According to MACE-MPA-0+D3(BJ) (machine-learned potential), neutral antisite I on the Bi sublattice (3-fold site) in β-bismuth(I) iodide (Bi-rich limit, 24-atom supercell) has a formation enthalpy of 0.88 eV.

At the GGA-PBE level, a (112̄0)-oriented WSiC₂ surface [P6₃mc] (slab thickness = 7.8 Å) shows a calculated bandgap of 0.00 eV.

At the optB88-vdW level, the (010) surface of RbAuI3 [C2/m] (11.8 Å film) shows an ionisation energy of 6.04 eV.

According to PBE+D3(BJ), a two-dimensional structure of LiBiBr₄ [C2/m] (1L) has a cleaving energy of 0.20 J/m².

According to GGA-PBE, a Zr dopant on an Y site in YScCo₄B₄ [P4/mmm] (1 out of 4) has a density of states N(E) averaged over approximately EF ± 0.4 eV of 0.472 states/eV per atom.

At the PET-MAD-S 1.6 (machine-learned potential) level, SnGe2SeTe2 [P3m1] shows a lowest optical phonon frequency at Γ (imaginary shown as negative) of 45.66 cm⁻¹.

Experimentally, ZrO2 (P21/c) has a formation enthalpy of -258.2 kcal/mol (baddeleyite). According to GGA-PBE, monoclinic zirconium(IV) oxide [P2₁/c] has an E_form of -3.46 eV/atom.

At the GGA-PBE level, Hf₂VC₃ [C2/m] shows a V/N of 11.5 Å³/atom.

At the PBE0@PBE level, ordered In₀.₅GaAl₀.₅O₃ [R3] shows a calculated max. energy gap near EF of 4.731 eV and a calculated HOMO-LUMO gap of 4.731 eV.

According to PET-OMat-S (machine-learned potential), neutral antisite Ge on the Si sublattice (site 2 of 7) in Ge₅Si₇ [P3m1] (Ge-rich limit, 36-atom supercell) has a formation enthalpy of 0.04 eV.

According to HSE06@PBE, a (112̄0)-oriented Cd₂MgS₃ surface [P3m1] (slab thickness = 8.2 Å) has an ionisation energy of 6.85 eV.

At the r²SCAN level, a (001)-oriented tungsten digermanide surface [I4/mmm] (slab thickness = 16.4 Å) shows a density of states N(E) averaged over approximately EF ± 0.2 eV of 0.504 states/eV per atom.

At the r2SCAN+rVV10 level, ordered Sb₂TeSe₀.₂₅S₁.₇₅ [Pm] (remark: doubtful: it includes the strain energy of another functional's geometry) shows an E_form of -0.24 eV/atom.

According to GGA-PBE, BaAu2PbO4 [C2/m] has a VRH shear modulus G of 16.33 GPa and an E_VRH of 44.90 GPa.

According to r²SCAN, a two-dimensional structure of GeSb₂Se₂Te₂ [R3m] (1L) (remark: doubtful: it includes the strain energy of another functional's geometry) has an E_form of -0.11 eV/atom.

At the GGA-PBEsol level, a (010)-oriented HfPdSi surface [Pnma] (slab thickness = 7.8 Å) (remark: doubtful: it includes the strain energy of another functional's geometry) shows a surface energy σ of 2.51 J/m².

According to GGA-PBE, a (101̄1)-oriented hexagonal-diamond germanium surface (H-capped slab of thickness 14.0 Å) has an electron affinity of 3.86 eV.

At the GGA-PBEsol level, a thin (112̄0)-oriented layer of sodium bismuth disulfide (roughly 8 Å in thickness, a {110} face of the cubic parent, outermost bismuth substituted with titanium) shows a calculated bandgap of 0.00 eV.

At the PET-OMat-S (machine-learned potential) level, Bi substituting for P in As3P [R-3m] (1 in 8) (remark: doubtful: it relaxed to a cell whose proportions differ from the given one's by over 8%) shows a substitutional energy of 0.31 eV.

At the GGA-PBEsol level, a (001)-oriented orthorhombic perovskite strontium zirconium trioxide surface [Pnma] (slab thickness = 8.6 Å) shows an ionisation energy of 5.83 eV.

In the lab, CuAsS (Pnma) shows a = 11.347, b = 3.753, c = 5.453 Å (298 K, diffraction, on the paper's own axes). At the r²SCAN level, lautite (CuAsS) [Pnma] shows an a of 11.34 Å, a b of 3.770 Å and a c-axis length of 5.410 Å.

At the MACE-MPA-0+D3(BJ) (machine-learned potential) level, a neutral In interstitial in ordered InSe₀.₅S₀.₅ [P3̄m1] (32-atom supercell, referenced to the pure elements) shows a formation enthalpy of 0.23 eV.

At the GGA-PBE level, a (112̄0)-oriented Al₃As₂Sb surface [P3m1] (slab thickness = 4.2 Å) shows an average nearest-neighbour interatomic distance of 2.461 Å, a z_max − z_min of the slab's atomic positions of 2.998 Å and a minimum interatomic distance of 2.417 Å.

At the PW91 level, a neutral Br vacancy in a sheet of HfNBr (24-atom cell, from the pure elements) (remark: doubtful: it includes the strain energy of another functional's geometry) shows a formation enthalpy of 3.98 eV.

At the r²SCAN level, Ga2AlBP4 [Pm] shows an E_form of -0.40 eV/atom.

According to MACE-MPA-0 (machine-learned potential), neutral antisite Fe on the Co sublattice in CoFe [Cmmm] (Co-rich limit, 32-atom supercell) has a formation enthalpy of -0.02 eV.

According to GGA-PBEsol, PbMg5S2Se4 [Cm] has a V/N of 26.6 Å³/atom.

According to r²SCAN, ordered Al₀.₂₅Ga₀.₇₅N [P1] has a V/N of 11.2 Å³/atom.

At the GGA-PBEsol level, a neutral vacancy on the N sublattice (3-fold site) in SrSiN₂ [P2₁/c] (simulation box of 32 atoms) shows a total magnetization of the cell of 0.999 μ_B and a largest atomic spin magnetic moment of 0.049 μ_B.

At the LDA+U level, a two-dimensional structure of chromium(III) oxide chloride [Pmmn] (number of layers: 3) shows a largest atomic spin magnetic moment of 2.947 μ_B.

According to vdW-DF2, MoP2 [Cmc21] has a density of states N(E) averaged over approximately EF ± 0.2 eV of 0.173 states/eV per atom.

According to GGA-PBEsol, a (100) film of YMnAl (about 10 Å thick (on the ordered crystal's own axes)) has an a of 4.187 Å, a b of 6.751 Å, an average nearest-neighbour interatomic distance of 2.586 Å and a separation of the outermost nuclei along the surface normal of 8.580 Å.